First-principles data

## RhCo3 (space group Cmmm)
MACE-MPA-0 (machine-learned potential) results
softest optical mode frequency at q = 0 (negative if unstable): 105.7 cm⁻¹

## AlB3P4 (space group P-43m)
MACE-MPA-0 (machine-learned potential) results
heat of formation: -0.23 eV/atom

## boron monoarsenide, nanosheet
r2SCAN results
ionisation energy: 5.10 eV

## AuSn8Sb (space group C222), (001) plane strained biaxially by +0.75%
PET-OMAD-S (machine-learned potential) results
strain energy per atom: 0.514 meV atom⁻¹
half-trace of the in-plane stress tensor (compression negative): 0.408 GPa

## 2H-silver nickel oxide (space group P6_3/mmc), in the unit cell of AuNiO2
r2SCAN results
DOS near EF (about ±0.2 eV): 0.398 states/eV per atom
spin polarization around the Fermi energy: 100 %
largest on-site spin moment: 0.967 μ_B
measured: unstrained AgNiO2 (2H hexagonal, charge-ordered sqrt3 x sqrt3 cell, P6322): ordered moment = 1.522 μB (for Ni, 4 K, neutron powder diffraction)

## ZrTiSn2S8, nanosheet, biaxial in-plane strain ε = +3%
HSEsol results
calculated direct gap Eg,dir: 1.868 eV

## Cu6Ir3Pt (space group P-6m2), +2.4% biaxial strain in the (0001) plane, other dimensions held
PBEsol results
DOS near EF (about ±0.2 eV): 1.016 states/eV per atom
half-trace of the in-plane stress tensor (compression negative): 11.91 GPa

## TiTaO4 (space group I-4m2), uniaxial [100] strain of -2%
PBE results
DOS near EF (about ±0.2 eV): 0.593 states/eV per atom
spin polarization around the Fermi energy: 86.75 %
largest on-site spin moment: 0.668 μ_B
strain energy per atom: 0.836 meV atom⁻¹
uniaxial stress (tension positive): -2.974 GPa